First-principles data

Ag2 Hg1 Se1 Si1 Te3 (#8) by QSGW => theoretical band gap 1.28 eV
Ag2InAlTe2Se2 (C2) by HSE06 hybrid DFT => theoretical band gap 1.50 eV
La4 O22 Si4 Ti5 (#12) by r2SCAN meta-GGA => theoretical band gap 0.00 eV
Al31 Au1 O48 (#146) by PBE0 => theoretical band gap 3.36 eV
La1 Mo2 O8 Rb1 (#126) by HSE06 hybrid DFT => theoretical band gap 5.55 eV
Ru1 Ta2 V3 (#166) by r2SCAN meta-GGA => theoretical band gap 0.00 eV
Ag11 F72 Tl1 V12 (#12) by HSE06 hybrid DFT => theoretical band gap 2.25 eV
Cu2GaAlTe4 (I-4) by DD-r2SCANH with spin-orbit coupling => theoretical band gap 1.34 eV; vs lab value: Cu2GaAlTe4 (alloy, I-42d): band gap 1.42 eV (nanostructure)
Br3 Ca1 Na1 (#148) by HSE06 hybrid DFT => theoretical band gap 5.86 eV
Mo1 N4 Sc3 (#13) by r2SCANh => theoretical band gap 1.29 eV
Au8TaO4(AsO4)7 (C2) by HSE06 hybrid DFT => theoretical band gap 3.64 eV
In1 Sb1 Se1 (#62) by vdW-DF3-opt2 => theoretical band gap 0.81 eV
diantimony tritelluride (#166) by HSE06 with spin-orbit coupling => theoretical band gap 0.16 eV; vs lab value: band gap 0.3 eV (300 K)
chalcopyrite BeSnP2 by G0W0 with spin-orbit coupling => theoretical band gap 1.80 eV
Au1 Bi1 Sb1 (#5) by HSE06 hybrid DFT => theoretical band gap 0.00 eV
Hg3 In2 S1 Se5 (#146) by G0W0 with spin-orbit coupling => theoretical band gap 1.04 eV
Ca7 O24 Sr1 Ti8 (#119) by HSE06 hybrid DFT => theoretical band gap 3.80 eV
Bi2 Ca1 O4 (#12) by HSE06 hybrid DFT => theoretical band gap 2.87 eV
O5 Sc2 Sr2 (#55) by HSE06 hybrid DFT => theoretical band gap 4.34 eV
Ca2 O8 Se3 (#2) by HSE06 hybrid DFT => theoretical band gap 4.92 eV
MgFe2O4 (Fd-3m) by r2SCAN+U => theoretical band gap 1.99 eV
Nb2 O6 Sc1 (#136) by HSE06 hybrid DFT => theoretical band gap 0.00 eV
B2 Fe1 Ir5 Mg2 (#127) by r2SCAN meta-GGA => theoretical band gap 0.00 eV
AZTS (#121) by r2SCAN meta-GGA => theoretical band gap 0.67 eV